## Ca₂Fe₂Ge₂N (C2/m)
r²SCAN results
mean atomic volume: 17 Å3/atom

## SrCuBi (P-6m2)
r2SCAN+rVV10 results
mean atomic volume: 28 Å3/atom

## LiAcMgSe3 (P21/m)
r²SCAN results
mean atomic volume: 25 Å3/atom

## Hf₂Ti₃In (Pmc2₁)
r²SCAN results
mean atomic volume: 20 Å3/atom

## LiPdO₂ (P1̄)
r²SCAN results
mean atomic volume: 10 Å3/atom

## ScCoNiSn (F4̄3m)
r²SCAN results
mean atomic volume: 15 Å3/atom

## Ni₂Pd₃Pt₂ (C2/m)
r²SCAN results
mean atomic volume: 14 Å3/atom

## Cs₂HgBr₂F₂ (I4/mmm)
r2SCAN+rVV10 results
mean atomic volume: 29 Å3/atom

## KBaGaTe₃ (Cmcm)
r2SCAN+rVV10 results
mean atomic volume: 38 Å3/atom

## KTlSeO₄ (Cmcm)
r²SCAN results
mean atomic volume: 19 Å3/atom

## HfRh₇As₂ (I4/mmm)
r²SCAN results
mean atomic volume: 15 Å3/atom

## Na₂CeThSe₄ (P2/m)
r2SCAN+rVV10 results
mean atomic volume: 27 Å3/atom

## C₁₀H₁₆AgF₆N₄P (C2/c)
r2SCAN+rVV10 results
mean atomic volume: 10 Å3/atom

## Sc₂ZrPd₃ (P4/mmm)
r²SCAN results
mean atomic volume: 18 Å3/atom

## V₄RuIr₃ (Pmc2₁)
r²SCAN results
mean atomic volume: 14 Å3/atom

## Pu₂VCl₈ (C2/m)
r2SCAN+U+rVV10 results
mean atomic volume: 25 Å3/atom

## Co₂NiCuN (P4/mmm)
r²SCAN results
mean atomic volume: 10 Å3/atom

## RbAuSb (Imma)
r2SCAN+rVV10 results
mean atomic volume: 32 Å3/atom

## Sr₂Ni(BO₃)₂ (C2/m)
r2SCAN+U results
mean atomic volume: 11 Å3/atom

## Zr10Al6O (P-31m)
r²SCAN results
mean atomic volume: 19 Å3/atom

## Ag₃SnCl₈ (C222)
r2SCAN+rVV10 results
mean atomic volume: 25 Å3/atom

## Hf₃TaRu₄ (P4/mmm)
r²SCAN results
mean atomic volume: 17 Å3/atom

## Rb₆SnBr₈ (R3̄)
r2SCAN+rVV10 results
mean atomic volume: 38 Å3/atom

## C₂₀H₁₆F₂Ge (Cc)
r2SCAN+rVV10 results
mean atomic volume: 10 Å3/atom

## Bi₂Cu₂ZrO₄S₂ (I4/mmm)
r²SCAN results
mean atomic volume: 15 Å3/atom

## MgHf₂ZrN₄ (Imma)
r²SCAN results
mean atomic volume: 11 Å3/atom

## ordered BaCd₀.₅Zn₀.₅AsF (P4̄m2)
r²SCAN results
mean atomic volume: 23 Å3/atom

## Co₂As₂O₇ (cobalt pyroarsenate) (Cm)
r2SCAN+U results
mean atomic volume: 12 Å3/atom
lab value: Co2As2O7 (P-1): volume = 11.81 Å³/atom (295 K, diffraction)

## Ti2FeNi (Fm-3m)
r²SCAN results
mean atomic volume: 13 Å3/atom

## Y₂Sc₃Ge₄ (Pnma)
r²SCAN results
mean atomic volume: 21 Å3/atom

## Ce₂CuGe₆ (Amm2)
r²SCAN results
mean atomic volume: 21 Å3/atom
lab value: volume = 20.56 Å³/atom (diffraction)

## Rb₂LaSmO₄ (P2/m)
r²SCAN results
mean atomic volume: 19 Å3/atom